{"formula": "trigonal Se", "sg": "P3221", "experiment": "volume 27.10 Å³/atom (diffraction)", "xc": "AM05", "average volume per atom [Å^3/atom]": 26.4}